Simulation summary

- Cs₃CuO [P6₃/mmc, #194], uniaxial [11̄00] strain of -0.5%: DFT (PBEsol) unit-cell edge length a 7.753 angstrom, cell length c 6.984 angstrom, mass density 4.359 g/cm^3, mean nearest-neighbour (NN) spacing 2.984 angstrom, shortest bond length from Cu to its first coordination sphere 3.876 angstrom, distance from Cu to its farthest first-shell neighbor 4.207 angstrom
- HfNbN₂ [Cm, #8]: r2SCAN meta-GGA unit-cell edge length a 16.36 angstrom, lattice constant b 3.142 angstrom, cell length c 5.505 angstrom, mass density 11.14 g/cm^3, mean nearest-neighbour (NN) spacing 2.205 angstrom, ∠(a, c) of the conventional cell 108.8 degrees
- molybdenum monoboride [I4₁/amd, #141], uniaxial [110] strain of -1%: DFT (PBEsol) unit-cell edge length a 3.091 angstrom, cell length c 16.95 angstrom, mass density 8.761 g/cm^3, mean nearest-neighbour (NN) spacing 2.071 angstrom, shortest bond length from Mo to its first coordination sphere 2.284 angstrom, distance from Mo to its farthest first-shell neighbor 2.501 angstrom [expt.: unstrained MoB (tetragonal, I41/amd): density = 8.77 g/cm³ (X-ray density); unstrained MoB (α, MoB type, I41/amd): a = 3.11, c = 16.97 Å]
- Mg₂MnIr₅B₂ [P4/mbm, #127]: DFT (PBE) unit-cell edge length a 9.436 angstrom, cell length c 2.942 angstrom
- HfNiP [Pnma]: DFT (PBE) unit-cell edge length a 6.298 angstrom, lattice constant b 3.695 angstrom, cell length c 7.147 angstrom [expt.: a = 6.24, b = 3.716, c = 7.135 Å (on the paper's own axes)]
- Ga₅AlN₆ [Cm, #8], biaxial ε_∥ = +4.5%, (100) plane: DFT (PBE) unit-cell edge length a 16.25 angstrom, lattice constant b 3.347 angstrom, cell length c 5.445 angstrom, mass density 5.155 g/cm^3, mean nearest-neighbour (NN) spacing 1.968 angstrom, shortest bond length from Al to its first coordination sphere 1.915 angstrom
- RbKLa₂Te₄ [C2/m, #12]: DFT (PBE) unit-cell edge length a 17.00 angstrom, lattice constant b 4.738 angstrom, cell length c 8.205 angstrom, mass density 4.648 g/cm^3, mean nearest-neighbour (NN) spacing 3.349 angstrom, ∠(a, c) of the conventional cell 99.21 degrees
- caesium selenide [P6₃/mmc, #194]: DFT (PBEsol) unit-cell edge length a 5.928 angstrom, cell length c 7.800 angstrom, mass density 4.824 g/cm^3, mean nearest-neighbour (NN) spacing 3.582 angstrom [expt.: Cs2Se (phase not stated): density = 4.39 g/cm³ (pycnometric)]
- BaSrZr₂O₆ [P4/mmm, #123], biaxial ε_∥ = +1.2%, (001) plane: r2SCAN meta-GGA unit-cell edge length a 4.228 angstrom, cell length c 8.308 angstrom, mass density 5.627 g/cm^3, mean nearest-neighbour (NN) spacing 2.263 angstrom, shortest bond length from Sr to its first coordination sphere 2.928 angstrom, distance from Sr to its farthest first-shell neighbor 2.990 angstrom
- LaCoAl2 [Cmmm], +2% biaxial strain in the (001) plane: DFT (PBE) unit-cell edge length a 4.355 angstrom, lattice constant b 18.39 angstrom, cell length c 4.089 angstrom, mass density 5.106 g/cm^3, mean nearest-neighbour (NN) spacing 2.665 angstrom, shortest bond length from Al to its first coordination sphere 2.427 angstrom
- GeSi3O8 [P3], -1.6% uniaxial strain along [0001]: DFT (PBEsol) unit-cell edge length a 5.098 angstrom, cell length c 8.615 angstrom, mass density 2.439 g/cm^3, mean nearest-neighbour (NN) spacing 1.620 angstrom, shortest bond length from O to its first coordination sphere 1.598 angstrom, distance from O to its farthest first-shell neighbor 1.738 angstrom
- ScSn₂BiO₆ [Imm2, #44], biaxial ε_∥ = -3%, (001) plane: DFT (PBE) unit-cell edge length a 5.803 angstrom, lattice constant b 8.022 angstrom, cell length c 6.547 angstrom, mass density 6.400 g/cm^3, mean nearest-neighbour (NN) spacing 2.069 angstrom, shortest bond length from O to its first coordination sphere 1.955 angstrom
- InScZnO₄ [R3m, #160]: DFT (PBEsol) unit-cell edge length a 3.401 angstrom, cell length c 26.43 angstrom, mass density 5.443 g/cm^3, mean nearest-neighbour (NN) spacing 2.029 angstrom, shortest bond length from O to its first coordination sphere 1.963 angstrom, distance from O to its farthest first-shell neighbor 2.234 angstrom
- ScNbSn4 [I422], +1.5% biaxial strain in the (110) plane: DFT (PBEsol) unit-cell edge length a 7.031 angstrom, cell length c 5.675 angstrom, mass density 7.255 g/cm^3, mean nearest-neighbour (NN) spacing 2.933 angstrom, shortest bond length from Sn to its first coordination sphere 2.963 angstrom, distance from Sn to its farthest first-shell neighbor 3.756 angstrom
- GaAlN2 [P4/mmm]: DFT (PBE) unit-cell edge length a 2.953 angstrom, cell length c 4.180 angstrom, mass density 5.680 g/cm^3, mean nearest-neighbour (NN) spacing 2.088 angstrom, shortest bond length from Ga to its first coordination sphere 2.088 angstrom, distance from Ga to its farthest first-shell neighbor 2.090 angstrom
- La2BiAlO6 [P-6m2]: DFT (PBE) unit-cell edge length a 3.900 angstrom, cell length c 12.20 angstrom, mass density 6.302 g/cm^3, mean nearest-neighbour (NN) spacing 2.161 angstrom
- wurtzite AlN [P63mc], +1.6% uniaxial strain along [0001]: DFT (PBE) unit-cell edge length a 3.127 angstrom, cell length c 5.108 angstrom, mass density 3.147 g/cm^3, mean nearest-neighbour (NN) spacing 1.909 angstrom, shortest bond length from N to its first coordination sphere 1.909 angstrom, distance from N to its farthest first-shell neighbor 1.932 angstrom [expt.: unstrained AlN (2H, P63mc): a = 3.114, c = 4.986 Å; unstrained AlN (hexagonal, P63mc): density = 3.26 g/cm³ (theoretical)]
- PbSiCSn [P3m1, #156]: rev-vdW-DF2 unit-cell edge length a 3.311 angstrom, cell length c 17.61 angstrom, mass density 7.273 g/cm^3, mean nearest-neighbour (NN) spacing 2.389 angstrom
- Zr3TiFe8 [R3m]: DFT (PBE) unit-cell edge length a 4.924 angstrom, cell length c 24.14 angstrom
- In₂Al₃N₅ [R3m, #160], biaxial ε_∥ = +2%, (0001) plane: DFT (PBEsol) unit-cell edge length a 3.323 angstrom, cell length c 40.07 angstrom, mass density 4.949 g/cm^3, mean nearest-neighbour (NN) spacing 1.943 angstrom, shortest bond length from Al to its first coordination sphere 1.864 angstrom, distance from Al to its farthest first-shell neighbor 2.002 angstrom
- Pt₃NiAl₄ [R3, #146], biaxial ε_∥ = +1.2%, (0001) plane: DFT (PBEsol) unit-cell edge length a 6.888 angstrom, cell length c 8.225 angstrom, mass density 11.08 g/cm^3, mean nearest-neighbour (NN) spacing 2.514 angstrom, shortest bond length from Pt to its first coordination sphere 2.526 angstrom, distance from Pt to its farthest first-shell neighbor 3.069 angstrom
- Li3AuCl4 [I4/mmm]: DFT (PBE) unit-cell edge length a 5.185 angstrom, cell length c 11.43 angstrom, mass density 3.886 g/cm^3, mean nearest-neighbour (NN) spacing 2.577 angstrom
- IrCo₃ [Cmc2₁, #36], biaxial ε_∥ = +0.8%, (001) plane: DFT (PBE) unit-cell edge length a 8.358 angstrom, lattice constant b 5.175 angstrom, cell length c 4.469 angstrom, mass density 12.68 g/cm^3, mean nearest-neighbour (NN) spacing 2.539 angstrom, shortest bond length from Co to its first coordination sphere 2.537 angstrom
- InGa₃Se₂S₂ [P3m1, #156]: PBE+D3(BJ) unit-cell edge length a 3.754 angstrom, cell length c 15.91 angstrom, mass density 4.670 g/cm^3, mean nearest-neighbour (NN) spacing 2.462 angstrom, shortest bond length from Se to its first coordination sphere 2.473 angstrom, distance from Se to its farthest first-shell neighbor 2.476 angstrom
- HfCoNiSi₂ [I4̄m2, #119], uniaxial [110] strain of +0.5%: DFT (PBEsol) unit-cell edge length a 3.697 angstrom, cell length c 9.605 angstrom, mass density 8.911 g/cm^3, mean nearest-neighbour (NN) spacing 2.356 angstrom, shortest bond length from Hf to its first coordination sphere 2.849 angstrom, distance from Hf to its farthest first-shell neighbor 3.030 angstrom
- rock-salt BaSe [Fm-3m]: DFT (PBEsol) unit-cell edge length a 6.579 angstrom, mass density 5.045 g/cm^3, mean nearest-neighbour (NN) spacing 3.290 angstrom [expt.: a = 6.6 Å (cubic, 298 K), density = 5.02 g/cm³ (B1)]
- Cr₅Te₈ [P3̄m1, #164], under 2 GPa pressure: DFT (PBE) unit-cell edge length a 7.839 angstrom, cell length c 5.872 angstrom, mass density 6.806 g/cm^3, mean nearest-neighbour (NN) spacing 2.703 angstrom, shortest bond length from Cr to its first coordination sphere 2.700 angstrom, distance from Cr to its farthest first-shell neighbor 2.936 angstrom
- TaSiC₂ [R3m, #160]: DFT (PBEsol) unit-cell edge length a 3.190 angstrom, cell length c 16.57 angstrom, mass density 7.950 g/cm^3, mean nearest-neighbour (NN) spacing 1.956 angstrom
- AgHgIn6 [P-6m2], -1.5% biaxial strain in the (0001) plane: DFT (PBEsol) unit-cell edge length a 6.431 angstrom, cell length c 5.258 angstrom, mass density 8.794 g/cm^3, mean nearest-neighbour (NN) spacing 3.178 angstrom, shortest bond length from Hg to its first coordination sphere 3.213 angstrom, distance from Hg to its farthest first-shell neighbor 3.216 angstrom
- ZnSnCTe [I212121], -2% biaxial strain in the (001) plane: DFT (PBE) unit-cell edge length a 5.268 angstrom, lattice constant b 5.383 angstrom, cell length c 12.35 angstrom, mass density 6.139 g/cm^3, mean nearest-neighbour (NN) spacing 2.282 angstrom, shortest bond length from Sn to its first coordination sphere 2.205 angstrom
- WMoGe₂Si₂ [Cm, #8], biaxial ε_∥ = -1%, (010) plane: DFT (PBE) unit-cell edge length a 8.628 angstrom, lattice constant b 3.301 angstrom, cell length c 12.62 angstrom, mass density 9.309 g/cm^3, mean nearest-neighbour (NN) spacing 2.619 angstrom, shortest bond length from Mo to its first coordination sphere 2.590 angstrom
- Al₃As₂Sb [Cm, #8]: r2SCAN meta-GGA unit-cell edge length a 13.68 angstrom, lattice constant b 4.135 angstrom, cell length c 11.68 angstrom, mass density 3.912 g/cm^3, mean nearest-neighbour (NN) spacing 2.494 angstrom, ∠(a, c) of the conventional cell 115.1 degrees